Within MS1, UPd2Si2 [I4/mmm, No. 139] (+3.6% (001) biaxial strain, out-of-plane dimension fixed) is found to have a calculated band gap of 0.00 eV. Experiment gives unstrained UPd2Si2 (ThCr2Si2 type, I4/mmm) a band gap of 0 eV (a metal, no gap).

CaPb3Ge2O8 [C2, No. 5] (-0.5% strain applied along the [010] axis) was studied in DFT (r2SCAN) (remark: doubtful), where its hole eff. mass (directional harmonic avg.) equals 1.884 m_e.

Within BEEF-vdW, Cs3SbO4 [Imm2, No. 44] (remark: doubtful) is found to have a hole eff. mass (directional harmonic avg.) of 6.136 m_e.

Within DFT (r2SCAN), In9SnBi2 [P4/mmm, No. 123] (+1% (001) biaxial strain, out-of-plane dimension fixed) is found to have a mean nearest-neighbour (NN) spacing of 3.277 Å, a minimum first-shell coordination distance d_min of Sn of 3.276 Å and a longest center-to-vertex distance in the Sn coordination polyhedron of 3.436 Å.

Within DFT (PBEsol), Li2RhO3 [Immm, No. 71] (in the Li2TaO3 lattice) is found to have a D(E) averaged from about 0.2 eV below to about 0.2 eV above EF of 0.661 states/eV per atom.

Ga5P2As2Sb [R3m, No. 160] was studied in DFT (r2SCAN), where its unit cell dimension a equals 4.012 Å, its c lattice constant equals 49.25 Å, its mass density equals 4.949 g/cm^3 and its mean nearest-neighbour (NN) spacing equals 2.419 Å.

C6H10N2O4 [Ibam, No. 72] was studied in HSE06+D3, where its longest center-to-vertex distance in the O coordination polyhedron equals 1.264 Å.

Na4SO5 [I4, No. 79] was studied in DFT (PBEsol), where its E_form equals -1.51 eV/atom.

bismuthinite (Bi2S3) [Pnma, No. 62] (external pressure of 6 GPa) was studied in HSE06+D3(BJ), where its calculated band gap equals 1.64 eV. Experiment gives Bi2S3 (orthorhombic, Pnma) at ambient pressure a band gap of 1.3 eV.

Within DFT (r2SCAN), CoAuAg4Sn6 [P-3m1, No. 164] (in the CoAuCu4Sn6 lattice) is found to have a mean nearest-neighbour (NN) spacing of 2.604 Å and an average of the 8 shortest interatomic distances from the Ag site of 2.700 Å.

Ru2PdNiSiGe3 [P1, No. 1] (P1-type order, 50% pairs of dissimilar atoms) was studied in hybrid DFT (HSE06), where its calculated band gap equals 0.00 eV.

Within GLLB-SC, SrY2Se4 [P2/m, No. 10] is found to have an electron effective mass m* of 0.48 m_e.

AuCuS [Cmcm, No. 63] was studied in PET-OMAD-S (machine-learned potential), where its Hill-averaged shear modulus GH equals 21.57 GPa, its Young's modulus E in the Hill approximation equals 58.54 GPa, its Poisson's ratio (Voigt–Reuss–Hill average) equals 0.357, its longitudinal sound speed in the polycrystalline material equals 3.266 km/s, its transverse elastic wave velocity in the polycrystal equals 1.540 km/s and its Debye temperature from elastic constants equals 197.6 K.

Within DFT (PBEsol), MgSc2S4 [Fd-3m] is found to have a cell volume per atom of 21.2 Å3/atom. Experimentally, it has a volume of 21.43 Å³/atom (diffraction).

LiCu3 [Pm-3m, No. 221] was studied in HSE12s, where its Hill-averaged shear modulus GH equals 31.72 GPa, its Young's modulus E in the Hill approximation equals 83.41 GPa, its elastic constant C11 equals 97.40 GPa, its elastic constant C12 equals 63.74 GPa, its elastic constant C44 equals 48.43 GPa and its Poisson's ratio (Voigt–Reuss–Hill average) equals 0.315.

CrCu3Te4 [P-43m, No. 215] was studied in DFT (r2SCAN), where its E_form equals -0.17 eV/atom.

Within DFT (r2SCAN), Hg2Zn5S5Se2 [R3m, No. 160] (+0.8% biaxial strain parallel to (0001)) is found to have a cell volume per atom of 22.4 Å3/atom.

Within DFT (PBEsol), Pt4Ru5 [I4/mmm, No. 139] is found to have a cell volume per atom of 14.1 Å3/atom.

Within DFT (LDA), Hf3Sn [Pm-3m, No. 221] is found to have an elastic constant C44 of 87.99 GPa, a Poisson's ratio (Voigt–Reuss–Hill average) of 0.327, a longitudinal sound speed in the polycrystalline material of 3.815 km/s, a transverse elastic wave velocity in the polycrystal of 1.934 km/s and a Debye temperature from elastic constants of 236.6 K.

Within HSEsol, HfMn2Zn3 [P4/mmm, No. 123] (remark: not the ground state) is found to have a calculated band gap of 0.00 eV.

Ge2Bi2S2Te3 [R3m, No. 160] (+1.6% biaxial strain parallel to (0001)) was studied in r²SCAN+rVV10, where its lattice strain perpendicular to the (0001) planes equals -1.784 %.

Cu2SnS2Se [Cmc21] was studied in PET-OMAD-S+D3(BJ) (machine-learned potential), where its lowest q = 0 optical phonon frequency ν_opt (minus sign if imaginary) equals 38.45 cm-1.

SrMgCr2O8 [I-4m2, No. 119] was studied in hybrid DFT (HSE06), where its cell volume per atom equals 13.6 Å3/atom.

SrAg2Te2 [I4/mmm, No. 139] was studied in r²SCAN-L, where its electron effective mass m* equals 0.25 m_e.